[r²SCAN] wurtzite zinc monoselenide, +2% (11-20) biaxial strain: cell volume per atom = 23.3 A^3/atom; vs measured: unstrained ZnSe (P63mc): volume 22.39 Å³/atom (diffraction)
[LDA] yuanjiangite (AuSn): cell volume per atom = 22.0 A^3/atom; vs measured: volume 22.35 Å³/atom (diffraction)
[LDA] Ga3Al3P2Sb4 (P3m1), -1.5% uniaxial strain along [11-20]: cell volume per atom = 25.2 A^3/atom
[r2SCAN+SOC] Nb4Rh (No. 87): cell volume per atom = 17.1 A^3/atom
[r²SCAN] RbNa2OCl (No. 127): cell volume per atom = 22.9 A^3/atom
[r²SCAN] ZnHfO3 (No. 38): cell volume per atom = 16.8 A^3/atom
[r²SCAN] Ge2Si (No. 74): cell volume per atom = 21.8 A^3/atom
[HSE] LaNi2As2 (No. 69): cell volume per atom = 16.9 A^3/atom
[HSE] ZrMoN (P4/nmm): cell volume per atom = 13.3 A^3/atom
[MS2] Y3AlO (No. 221): cell volume per atom = 20.9 A^3/atom
[HSEsol] Rh2CuAl (No. 123): cell volume per atom = 12.6 A^3/atom
[PET-OMAD-S (machine-learned potential)] Cd2Zn2Se3Te (No. 6): cell volume per atom = 26.6 A^3/atom
[r²SCAN] CaSnF6 (No. 225): cell volume per atom = 18.7 A^3/atom
[GGA-PBEsol] HfMoZn4 (No. 216): cell volume per atom = 14.5 A^3/atom
[HISS] Pt3Cu (P4/mmm): cell volume per atom = 14.3 A^3/atom
[PET-MAD-S 1.6+D3(BJ) (machine-learned potential)] KGaSi (No. 194): cell volume per atom = 26.0 A^3/atom
[HSE] HfZrAu8 (No. 83): cell volume per atom = 17.9 A^3/atom
[LDA] Pt4Pd (No. 166): cell volume per atom = 14.5 A^3/atom
[GGA-PBEsol] Al2CS (No. 122): cell volume per atom = 15.2 A^3/atom
[GGA-PBEsol] PdNi3Si2 (No. 99): cell volume per atom = 11.8 A^3/atom
[r²SCAN] Ti2Au2InGa3 (No. 69): cell volume per atom = 16.8 A^3/atom
[r²SCAN] HgZnCdSe3 (No. 9), under uniaxial strain of +1% in the [010] direction: cell volume per atom = 26.9 A^3/atom
[HSE] Co3PtN (Pm-3m), -1% biaxial strain in the (001) plane: cell volume per atom = 11.3 A^3/atom
[r²SCAN] BaPbIn2N2 (Imma): cell volume per atom = 22.4 A^3/atom
[r²SCAN] Cu2ZnSiS4 (Pmn21): cell volume per atom = 17.9 A^3/atom; vs measured: volume 18.26 Å³/atom (296 K, diffraction)
[HSE] InGa4As2Sb3 (No. 160), under uniaxial strain of -0.75% in the [0001] direction: cell volume per atom = 27.5 A^3/atom
[r²SCAN] Zn8AgAu (No. 10): cell volume per atom = 15.0 A^3/atom
[SCAN] Zr2NbPd (No. 123): cell volume per atom = 19.1 A^3/atom
[HISS] InGaSeS (Pm): cell volume per atom = 30.2 A^3/atom
[TM] AlB4N5 (No. 82), +4.5% (001) biaxial strain: cell volume per atom = 7.1 A^3/atom
[r²SCAN] PtPbAsO6 (No. 149): cell volume per atom = 12.6 A^3/atom
[HISS] In2AlN2As (No. 156): cell volume per atom = 17.0 A^3/atom